Calculated properties

- NbOsTa (Amm2): r²SCAN mean atomic volume 17 Å³ per atom
- CsRbS₂Te (Pmn2₁): r²SCAN+rVV10 mean atomic volume 33 Å³ per atom
- TiMoCl6 (P312), double counting: following, kelvin: 600: PBEsol+DMFT at 600 K relative spectral weight of the magnetic ions at the poorer edge of that gap 77 %
- CaY2ZrO6 (Ibca): r²SCAN magnetic moment 0.0 μB per atom
- MgFeO2 (I41/amd): PBE+U calculated smallest direct band-gap energy E_g,dir 2.10 eV
- RuMo2Se4 (P-1): r²SCAN magnetic moment 0.0 μB per atom
- Nb4N5 (I4/m): r²SCAN+rVV10 mean atomic volume 11 Å³ per atom; vs lab value: volume 11.28 Å³/atom (diffraction)
- B₆Mg₂O₁₁ (C2): r²SCAN0 enthalpy of formation -2.7 eV atom⁻¹
- B₂CaO₄ (P2₁/c): r²SCAN enthalpy of formation -2.9 eV atom⁻¹; vs lab value: B2CaO4 (orthorhombic): formation enthalpy -2077 kJ/mol (298 K)
- F₆Fe₂LiNa (Pc): r²SCAN ρ 3.66 g/cm^3, energy above the convex hull of competing phases 58 meV/atom, atomisation energy per atom 4.35 eV atom⁻¹
- Cs₂HfI₆ (Fm3̄m): HSE calculated E_g 3.0 eV
- I₇STa₃ (P3m1), gap: HSE06, wavelength: 808, thickness: 500: r²SCAN+rVV10 calculated E_P at the smallest direct gap 0.05 eV